First-principles data

crystal  space group  system  functional  remark  result  observed
chalcopyrite ZnSiP2  I-42d  -  an optimally tuned hybrid (PBE-based, with a spin-orbit correction)  -  calculated Eg^dir − Eg (optimally tuned hybrid) 0.00 eV  -
F3OV2  P21  -  r²SCAN+U  -  density ρ 4.16 g/cc; energy relative to competing phases 9 meV per atom  -
As4Co3Ru3Sr  P-6m2  -  PBE  -  shear modulus of elasticity 88 GPa; E 225 GPa  -
HfO6ReSr2  Pmc21  -  r2SCAN  -  formation energy per atom -2.98 eV atom⁻¹  -
MgMn4O8  Imm2  -  r²SCAN+U  -  largest local moment 3.36 μ_B; saturation magnetisation μ_0M_s 0.00 T; ferromagnetic stabilization energy relative to the lowest competing magnetic order -3 meV per magnetic atom  -
BiMnS2Br  C2/m  -  r2SCAN  -  cell volume per atom 23.8 Å³/atom  -
K2BaOsO6  P21/c  -  PBE  -  net spin moment 0.00 μB per atom  -
B4CoMn3  Pm  -  PBE  -  net spin moment 0.73 μB per atom  -
Ca2O7SrZr2  Cmc21  compare: mixture  PBE against the same mixture  -  E(compound) − E(competing-phase mixture) in DFT-PBE 17 meV per atom  -
ordered Cs0.5Na0.5BaI2  P21/c  -  r²SCAN+rVV10  the crystal is unstable  iodine loss energy referenced to the elemental solid 3.01 eV per I atom  -
cryolite-type Na3DyCl6  P21/c  -  PBE  -  formation energy per atom -2.05 eV atom⁻¹  -
Ba2MoO6Ti  I4/mmm  -  r²SCAN+U  -  net spin moment 0.00 μB per atom  -
AlCsGe3O8  P-3m1  -  r²SCAN+rVV10  -  bulk modulus B 66 GPa  -
As2NaPtRb  Cmme  -  HSE06  -  calculated direct gap Eg^dir 1.74 eV  -
KNaSe  P-62m  -  r²SCAN+rVV10  -  cell volume per atom 27.5 Å³/atom  KNaSe (Pnma): volume 28.00 Å³/atom (diffraction)
Al2B2BaO7  R32  -  r2SCAN  -  density ρ 3.02 g/cc; energy relative to competing phases 16 meV per atom; E_coh 6.52 eV atom⁻¹  -
GdMgZn  P-62m  -  PBE  -  calculated VBM–CBM gap 0.00 eV  -
AsLiSr  P63/mmc  -  HSE06  -  calculated VBM–CBM gap 1.86 eV  -
C5O10Rb4  P2/m  gap: HSE06, wavelength: 589, thickness: 500  r2SCAN  -  calculated Kane energy EP of the lowest direct interband transition 0.00 eV  -
Ca2CoGaO5  C2  -  r2SCAN  -  density ρ 4.51 g/cc; energy relative to competing phases 44 meV per atom; E_coh 5.27 eV atom⁻¹  -
Bi3Ca  Fm-3m  -  r2SCAN  -  cell volume per atom 31.6 Å³/atom  -
Bi4La2Ni  P-4m2  -  r²SCAN+rVV10  -  density ρ 9.52 g/cc; E_coh 4.12 eV atom⁻¹; density of states at the Fermi energy 0.51 per eV per atom  -
CuGe2O6Sr  P-1  -  r2SCAN  -  formation energy per atom -1.91 eV atom⁻¹  -
marcasite-type RuP2  Pnnm  -  r²SCAN+rVV10  -  cell volume per atom 14.5 Å³/atom  volume 14.42 Å³/atom (diffraction)
Fe2ScSi2  Pbcm  NM calculation  r2SCAN  -  density ρ 5.55 g/cc; E_coh 4.97 eV atom⁻¹; density of states at the Fermi energy 1.23 per eV per atom  -
HgI2  C2/m  -  r²SCAN+D4  -  net spin moment 0.00 μB per atom  -
EuYON  P4/mmm  -  r2SCAN  the magnetic order is undecided  largest local moment 6.62 μ_B; saturation magnetisation μ_0M_s 0.00 T; magnitude of the spin polarisation of the Fermi-level density of states 0.0 %; ferromagnetic stabilization energy relative to the lowest competing magnetic order -3 meV per magnetic atom  -
HfMoO4(TeO3)  P-1  -  HSE06  -  calculated VBM–CBM gap 4.93 eV  -
AlOs2V  Pm-3m  -  r2SCAN  -  formation energy per atom -0.56 eV atom⁻¹  -
AsLiMg  F-43m  -  r2SCAN  -  cell volume per atom 19.5 Å³/atom  -
elpasolite Cs2NaScBr6  Fm-3m  -  r²SCAN+rVV10  -  cell volume per atom 33.0 Å³/atom  -
Li2BC3  Fmmm  -  PBE  -  net spin moment 0.00 μB per atom  -